Calculated properties

Calculations on the cobalt lead hydride CoPbH3 in Cmcm, #63 (under 4 GPa) with DFT (PBE) yield an average DOS within approximately ±0.2 eV of the Fermi level of 0.412 states/eV per atom.
Calculations on ζ′-Au5Sn (under biaxial strain of -1.5% in the (0001) plane) with PET-OMat-S (machine-learned potential) yield a volume per atom of 19 Å^3/atom. In experiments on unstrained Au5Sn (R32), the volume is 17.88 Å³/atom (diffraction).
With DFT-LDA, we obtain for a 2D sheet of BiSb3S6 (remark: doubtful: the cells may differ in a second way, such as a distortion that only some of them made, so their differences needn't come from the stated change) an ionization energy of 5.3 eV.
With DFT (PBE), we obtain for a 2D sheet of NbNBr an a of 3.317 Å, an average distance from each atom to its closest neighbor of 2.291 Å and a vertical distance between the top and bottom atoms of 2.733 Å.
With DFT (PBE), we obtain for PbF2 in Fm-3m (+1.2% biaxial strain in the (001) plane) (remark: doubtful) a hole effective mass (harmonic mean over directions) of 4.574 m_e.
Calculations on the lanthanum iron aluminum oxide La2FeAlO6 in R-3, #148 (-4.5% [0001] uniaxial strain, lateral dimensions fixed) with SevenNet-0 (machine-learned potential) yield a total energy per atom referenced to zero strain of 21.57 meV atom⁻¹ and a uniaxial stress σ (positive in tension) of -13.32 GPa.
Calculations on TlMgLaMoO6 in F-43m, #216 with DFT-LDA (remark: doubtful: it includes the strain energy of another functional's geometry) yield an E_form of -2.6 eV/atom.
With DFT (PBE), we obtain for Ba2Pd4PAs3 in P4mm, #99 (under biaxial strain of +2% in the (110) plane) a strain perpendicular to the (110) plane of -2.423 %.
Calculations on cubic CsHgCl3 (uniaxially strained by -1.5% along [110]) with PBEsol+D3 yield a volume per atom of 29 Å^3/atom. In experiments on unstrained CsHgCl3 (Pm-3m), the volume is 32.20 Å³/atom (diffraction).
With DFT (PBE), we obtain for SrNaInHg in P4/nmm an E_form of -0.3 eV/atom.
With EAM (force field), we obtain for Fe2PtPdNi8 in Pm (-4.5% uniaxial strain along [001]) a volume per atom of 11 Å^3/atom.
Calculations on intermetallic PdNiZnAg in Cm, #8 with SevenNet-l3i5 (machine-learned potential) yield an E_form of -0.1 eV/atom.
With EAM (force field), we obtain for intermetallic PdAu in R-3m, #166 (under biaxial strain of +3.6% in the (10-10) plane) a total energy per atom referenced to zero strain of 19.77 meV atom⁻¹ and a mean in-plane stress σ∥ (positive = tensile) of 5.277 GPa.
Calculations on the copper calcium oxide Cu2CaO2 in I41/amd, #141 with DFT (PBE) yield a density ρ of 4.847 g/cm3, an average distance from each atom to its closest neighbor of 1.952 Å, an a of 5.343 Å, a c-axis lattice parameter of 9.562 Å and a mean distance between the calcium site and the 4 closest atoms of 2.474 Å.
Calculations on the zirconium titanium molybdenum nitride ZrTiMo4N6 in P-3m1, #164 with DFT-LDA yield an average DOS within approximately ±0.4 eV of the Fermi level of 0.363 states/eV per atom.
Calculations on luzonite-type In3GaAs4 in P-43m with DFT-LDA (remark: doubtful) yield a lowest q = 0 optical phonon frequency ν_opt (minus sign if imaginary) of 50.44 cm⁻¹.